DFT results

FeNi3 [I4/mmm], on the lattice of FePd3 / OFR2 / magnetization M: 1.30 μB per atom [measured: unstrained FeNi3 (Cu3Au type, Pm-3m): saturation moment per atom 1.2 μB (ordered, approximate)]
PbCdTe2 [P3m1] / rVV10 (remark: without LO-TO splitting) / highest-frequency Γ mode without LO–TO splitting: 157 1/cm
ordered Ge0.5Si0.5C [P-4m2] / RS-DDH / theoretical min. direct gap: 2.680 eV
cubic BN, +3.6% [111] uniaxial strain / LDA / mean atomic volume: 5.9 Å^3/atom [measured: unstrained BN (F-43m): volume 5.91 Å³/atom (diffraction)]
Ag2TeBr6 [R-3], constrained to the Ag2TeCl6 lattice / HSE06+D3(BJ) / lowest zone-centre optic mode frequency (negative when imaginary): 27.54 1/cm
ordered AlAs0.2Sb0.8 [R3m] / LDA / direction-averaged hole mass m_h (harmonic mean): 0.200 m0
LaZnCd [P6_3/mmc] / HISS / mean atomic volume: 25.5 Å^3/atom
SrPdAuSi2 [I-4m2], -2.4% [110] uniaxial strain / r2SCAN / density of states N(E) averaged over approximately E_F ± 0.2 eV: 0.421 states/eV per atom / energy relative to the unstrained structure: 3.183 meV per atom / uniaxial tensile stress (negative in compression): -2.363 GPa
FrCsAgGaCl6 [F-43m] / PBEsol (remark: doubtful) / ⟨ε_∞⟩: 4.238 / polarization-averaged long-wavelength refractive index: 2.059
Rb2Mg2AsBi [P4mm] / PET-OMat-S (machine-learned potential) / formation energy from the elements: -0.52 eV/atom
CdPb2Zn2Se5 [R3m] / TASK / theoretical min. direct gap: 2.296 eV
CsRb2TlCl4 [P2/m] / r2SCAN / theoretical energy band gap: 4.57 eV
ordered Nb2Te0.5S0.5 [Imma] / HSE12s / density of states N(E) averaged over approximately E_F ± 0.4 eV: 0.511 states/eV per atom
CdScSe2 [R-3m] / PBEsol / bulk modulus: 57 GPa
BaAsO3 [Fm-3m] / r2SCAN / mean atomic volume: 13.1 Å^3/atom
Pb2HfTiO6 [Cm] / r2SCAN / mean atomic volume: 14.2 Å^3/atom
Ba2Lu2O5 [P4/mmm], under an applied pressure of 4 GPa / PBEsol / mean atomic volume: 16.2 Å^3/atom
CoAl [P4/mmm] / r2SCAN (remark: doubtful) / c-axis unscreened plasma energy: 3.892 eV
LiMgAuSe2 [Pccm] / SevenNet-l3i5 (machine-learned potential) / lowest zone-centre optic mode frequency (negative when imaginary): 16.38 1/cm
Y2Mn2CoCuGe4 [C222] / HISS / density of states N(E) averaged over approximately E_F ± 0.2 eV: 0.213 states/eV per atom / largest atomic spin magnetic moment: 4.248 μ_B
Ni3In [P6_3/mmc], biaxial ε_∥ = +4.5%, (11-20) plane / HSE06 (remark: doubtful; without LO-TO splitting) / highest-frequency Γ mode without LO–TO splitting: 252 1/cm
FeGeO3 [Pmma] / HSE06 / magnetization M: 0.80 μB per atom
CsNO3 [Pmmn] / SevenNet-l3i5 (machine-learned potential) / mean atomic volume: 19.1 Å^3/atom [measured: CsNO3 (P31): volume 17.70 Å³/atom (diffraction)]
AgCd2InS4 [I-42m], under an applied pressure of 6 GPa / GW (G0W0@HSE06) / theoretical min. direct gap: 2.107 eV
Mo2CuRh [I4/mmm] / PBEsol / density of states N(E) averaged over approximately E_F ± 0.2 eV: 1.125 states/eV per atom / average v_F: 3.321 10⁵ m/s / G_H: 68.33 GPa / Young's modulus (Voigt–Reuss–Hill average): 188.3 GPa / elastic modulus C11: 298.8 GPa / elastic modulus C12: 285.4 GPa
Hf2ZrSiO8 [I-4] / r2SCAN+D3(BJ) / ⟨ε_∞⟩: 4.439 / polarization-averaged long-wavelength refractive index: 2.107 / birefringence (n_e − n_o): -0.068
AuGaSe2 [P1], constrained to the AuGaTe2 lattice / HSE06+D3(BJ) / theoretical min. direct gap: 2.033 eV
Ti4FeS4 [I4/m] / LDA (remark: doubtful: it includes the strain energy of another functional's geometry) / alloy formation enthalpy from the I4/m parent compounds Ti5S4 and Fe5S4: -163.0 meV per atom
NbZrTa2Si2 [I4mm] / r2SCAN / lowest zone-centre optic mode frequency (negative when imaginary): 122.9 1/cm
VS [P-6m2] / HSE06 (remark: doubtful: it includes the strain energy of another functional's geometry) / formation energy from the elements: -0.96 eV/atom [measured: VS (B8, P63/mmc): formation enthalpy -0.974 eV/atom (298 K)]
BeZn3Te4 [P-4m2] / HSE06 / theoretical min. direct gap: 2.638 eV
Cd6ZnTe7 [R3m] / PBEsol / mean atomic volume: 33.3 Å^3/atom